Task: estimate the LDA result for ordered AlP0.6As0.4(010) surface (Imm2) (thickness t = 9.8 Å).
Answer: CBM depth below vacuum 4.76 eV

Task: estimate the PBEsol result for the (11-20) surface of ZnSiAsBi (R3m) (8.3 Å film).
Answer: specific surface energy 0.58 J/m²

Q: What does PET-OMat-S (machine-learned potential) give for a neutral Ge-on-Si antisite (4-fold site) in Si2CGe (R3m) (under +0.5% of biaxial strain in the (0001) plane (on the ordered crystal's own axes), 28-atom cell, from the pure elements)?
A: The formation enthalpy is 0.54 eV.

Q: What does WC give for the (0001) surface of Ag3Cd (P63/mmc) (4.8 Å film)?
A: The average DOS within approximately ±0.2 eV of the Fermi level is 0.355 states/eV per atom.

Q: What does PBE give for Y substituting for In (site 2 of 7) in In7AlN8 (Pm) (1 in 14)?
A: The computed energy of the lowest unoccupied state relative to the highest occupied state is 0.160 eV.

Q: What does LDA give for a freestanding sheet of Ge2C3 (R3m) (thickness 1 layer)?
A: The average DOS within approximately ±0.2 eV of the Fermi level is 0.124 states/eV per atom.

Q: What does RPBE give for rutile germanium dioxide(100) surface (P4_2/mnm) (thickness t = 11.1 Å) (remark: doubtful: it includes the strain energy of another functional's geometry)?
A: The specific surface energy is 0.49 J/m².

Task: estimate the PBE result for Pd substituting for Ag in Ag (Fm-3m) (1 in 27).
Answer: substitutional energy -0.16 eV

Task: estimate the PBEsol result for intermetallic Ti2TaW3(11-20) surface (P3m1) (thickness t = 6.7 Å).
Answer: average DOS within approximately ±0.2 eV of the Fermi level 1.248 states/eV per atom

Q: What does PBEsol give for the (010) surface of TiSi (Cmmm) (8.2 Å film)?
A: The avg. NN distance r_NN is 2.624 angstrom, the vertical distance between the film's topmost and bottommost nuclei is 6.150 angstrom and the min. internuclear distance is 2.623 angstrom.

Q: What does PET-OMat-S (machine-learned potential) give for fluorite-type platinum dialuminide (Fm-3m)?
A: The ΔH_f is -0.90 eV atom⁻¹.
Measurements on it find a formation enthalpy of -0.8706 eV/atom (quoted from the de Boer and Pretorius compilations).

Q: What does PBE+D3 give for a thin film exposing the (0001) face of germanium nitride (Ge3N4) (approximately 8 Å thick, with Sb on the outermost N sites)?
A: The CBM depth below vacuum is 4.20 eV.

Q: What does r2SCAN+rVV10 give for InGa2AsP2 (Cc)?
A: The mean atomic volume is 22.5 Å3/atom.

Q: What does r2SCAN+rVV10 give for a freestanding sheet of ScGe2SbS5 (P3m1) (thickness 1 layer) (remark: doubtful)?
A: The ionization energy is 5.18 eV.

Task: estimate the PBEsol result for Pb6SeS2Te3 (Cm).
Answer: alloy formation enthalpy from the Cm parent compounds Pb2SeTe and Pb2STe 4.535 meV atom⁻¹

Q: What does PBEsol give for a Bi_Sb center in GST124 (GeSb2Te4) (R-3m) (1/8 substitution)?
A: The average DOS within approximately ±0.4 eV of the Fermi level is 0.425 states/eV per atom.